First-principles data

crystal; expt.; theory; E_f [eV atom⁻¹]
cubic Laves phase yttrium dialuminide; formation enthalpy = -160 kJ/mol (give or take 0.026, at 298 K, by high-temperature Calvet calorimetry); r2SCAN meta-GGA; -0.6